Computed values

CsCl-type CsAu (Pm-3m) | SCAN | average volume per atom: 39 Å^3/atom [lab value: volume 38.60 Å³/atom (293 K, diffraction)]